Simulation summary

CaLa₂Rh₄Ga₃ (P4̄m2); r²SCAN; V/N 20 A^3/atom
Nb₅GaP₂ (I4/mcm); r²SCAN; V/N 16 A^3/atom
BaYbCo₄O₇ (Cc); r2SCAN+U; V/N 13 A^3/atom [experiment: BaYbCo4O7 (P31c): volume 13.37 Å³/atom (diffraction)]
Y₂NiZn (P2₁/m); r²SCAN; V/N 22 A^3/atom
TiNi₂Au (Pmmn); r²SCAN; V/N 13 A^3/atom
PbCd₂MnCl₈ (P2/m); r2SCAN+U+rVV10; V/N 25 A^3/atom
MgPt₂Ga (I4/mmm); r²SCAN; V/N 15 A^3/atom
KGdZnTe3 (Cmcm); r2SCAN+rVV10; V/N 33 A^3/atom
YCoAl₄ (Cmcm); r²SCAN; V/N 17 A^3/atom
ZrNbNiP (P2₁/m); r²SCAN; V/N 16 A^3/atom
La₆SnBi₅ (C2/m); r2SCAN+rVV10; V/N 36 A^3/atom
MoRu₄Al₃ (P4/mmm); r²SCAN; V/N 14 A^3/atom
NaAg₂GaF₆ (P2₁/c); r²SCAN; V/N 13 A^3/atom
Sr₂Pt₄ZnGe₃ (P4̄m2); r²SCAN; V/N 20 A^3/atom
YNiIn (P6̄2m); r²SCAN; V/N 20 A^3/atom
Na3PuO4 (Cmmm); r2SCAN+U; V/N 13 A^3/atom [experiment: Na3PuO4 (Fmmm): volume 13.32 Å³/atom (298 K, diffraction)]